First-principles data

Q: What does r²SCAN+rVV10 give for BaSbTe3 [P212121]?
A: The heat of formation is -0.9 eV per atom.

Q: What does HSEsol give for Bi3O2S3 [I4/mmm]?
A: The heat of formation is -0.7 eV per atom.

Q: What does r²SCAN+rVV10 give for SnSbTe3 [R3m]?
A: The heat of formation is -0.2 eV per atom.

Task: estimate the DFT (r2SCAN) result for Zr2NiSi [Amm2].
Answer: heat of formation -0.7 eV per atom

Q: What does r²SCAN+D4 give for Bi3AsS3 [P21/m]?
A: The heat of formation is -0.3 eV per atom.

Task: estimate the r²SCAN0 result for double perovskite barium zinc tungstate.
Answer: heat of formation -2.7 eV per atom

Q: What does DFT (r2SCAN) give for CaCu2SiSeS3 [Cm]?
A: The heat of formation is -1.0 eV per atom.

Task: estimate the DFT (r2SCAN) result for Na2ZnGeSe4 [I-4].
Answer: heat of formation -0.9 eV per atom

Task: estimate the DFT (r2SCAN) result for manganese(IV) selenite [P21/c].
Answer: heat of formation -1.2 eV per atom

Task: estimate the DFT (r2SCAN) result for NbNi3 [Pmmn].
Answer: heat of formation -0.3 eV per atom
As measured, it has a formation enthalpy of -130 kJ/mol (give or take 0.049, by calorimetry).

Task: estimate the r²SCAN+U result for GaV2O4 [I41/amd].
Answer: heat of formation -2.4 eV per atom

Q: What does hybrid DFT (HSE06) give for Y3ScO6 [R-3]?
A: The heat of formation is -3.7 eV per atom.

Task: estimate the HSEsol result for NiAs-type magnesium telluride.
Answer: heat of formation -1.0 eV per atom
As measured, MgTe (phase not stated) has a formation enthalpy of -209.3 kJ/mol, or -1.085 eV/atom (298.15 K).

Task: estimate the r²SCAN+rVV10 result for Hf2Te3 [R-3].
Answer: heat of formation -0.9 eV per atom

Task: estimate the DFT (r2SCAN) result for Sc5Mo2C7 [Imm2].
Answer: heat of formation -0.5 eV per atom

Task: estimate the DFT (r2SCAN) result for Th2C2As [C2/c].
Answer: heat of formation -0.9 eV per atom

Task: estimate the DFT (r2SCAN) result for Rb2SeCl6 [Fm-3m].
Answer: heat of formation -1.3 eV per atom

Q: What does r²SCAN+rVV10 give for palladium phosphide sulfide [Pbcn]?
A: The heat of formation is -0.5 eV per atom.

Q: What does DFT (r2SCAN) give for Ti3GeO8 [Cmmm]?
A: The heat of formation is -2.9 eV per atom.

Q: What does DFT (r2SCAN) give for LaCoNiAs2 [P4/nmm]?
A: The heat of formation is -0.8 eV per atom.

Q: What does r²SCAN+rVV10 give for Mg2Zr5O12 [P-1]?
A: The heat of formation is -3.6 eV per atom.

Q: What does DFT (r2SCAN) give for LiSbTeO6 [P-31c]?
A: The heat of formation is -1.5 eV per atom.

Task: estimate the DFT (PBEsol) result for Sc5In [Cmcm].
Answer: heat of formation -0.2 eV per atom

Task: estimate the DFT (r2SCAN) result for Sc2GeAs [P4/mmm].
Answer: heat of formation -1.1 eV per atom

Task: estimate the r²SCAN+rVV10 result for Au4HgIn3 [Pmm2].
Answer: heat of formation -0.2 eV per atom

Q: What does hybrid DFT (HSE06) give for YTa3O9 [P21/m]?
A: The heat of formation is -3.2 eV per atom.

Q: What does DFT (r2SCAN) give for cubic silver oxide [Pn-3m]?
A: The heat of formation is -0.1 eV per atom.
Experiment gives it a formation enthalpy of -31 kJ/mol (cubic, 298 K).

Q: What does r²SCAN+rVV10 give for Ba4Sn2Bi5 [P2/m]?
A: The heat of formation is -0.8 eV per atom.

Task: estimate the r²SCAN+rVV10 result for hcp scandium.
Answer: heat of formation 0.0 eV per atom

Q: What does HSE06+D3 give for Dy2GeCl2 [R-3m]?
A: The heat of formation is -1.9 eV per atom.

Q: What does DFT (r2SCAN) give for VCoAs [Pnma]?
A: The heat of formation is -0.4 eV per atom.

Q: What does DFT (r2SCAN) give for ScInSe2 [R-3m]?
A: The heat of formation is -1.4 eV per atom.